First-principles data

[rVV10] NiNbTe (P3m1, No. 156), on the lattice of NiSbTe (remark: without LO-TO splitting): highest optical phonon frequency at Γ = 230 1/cm
[PET-MAD-S 1.6 (machine-learned potential)] Ta5C2Ge2Sn (R3m, No. 160) (remark: without LO-TO splitting): highest optical phonon frequency at Γ = 698 1/cm
[r2SCAN+rVV10] SnSH2 (Cm, No. 8) (remark: doubtful: it relaxed to a cell whose proportions differ from the given one's by over 8%; without LO-TO splitting): highest optical phonon frequency at Γ = 4370 1/cm
[MACE-MPA-0 (machine-learned potential)] MoTiSiC3 (P3m1, No. 156) (remark: without LO-TO splitting): highest optical phonon frequency at Γ = 696 1/cm
[rVV10] SrBi2O4 (R-3m, No. 166) (remark: without LO-TO splitting): highest optical phonon frequency at Γ = 637 1/cm
[SevenNet-0 (machine-learned potential)] Ta2CrMn (P4/mmm, No. 123) (remark: without LO-TO splitting): highest optical phonon frequency at Γ = 217 1/cm
[vdW-DF-C09] ZnSnSb2 (I-42d, No. 122), -3% uniaxial strain along [110] (remark: without LO-TO splitting): highest optical phonon frequency at Γ = 227 1/cm
[HSE] AlB2-type HfB2 (remark: without LO-TO splitting): highest optical phonon frequency at Γ = 830 1/cm
[r²SCAN] Sr2Ga2Al2TeS7 (Cm), +2.4% uniaxial strain along [100] (remark: without LO-TO splitting): highest optical phonon frequency at Γ = 464 1/cm
[PET-OMAD-S (machine-learned potential)] Sc3ZrO (Pm-3m, No. 221) (remark: without LO-TO splitting): highest optical phonon frequency at Γ = 362 1/cm
[GGA-PBEsol] CrFe4Cu (F-43m, No. 216) (remark: doubtful; without LO-TO splitting): highest optical phonon frequency at Γ = 394 1/cm
[r²SCAN] Mg2GeO4 (Imma), +2% uniaxial strain along [001] (remark: without LO-TO splitting): highest optical phonon frequency at Γ = 795 1/cm; vs expt.: unstrained Mg2GeO4 (Fd-3m): highest zone-centre phonon = 777 cm⁻¹ (powder, Raman)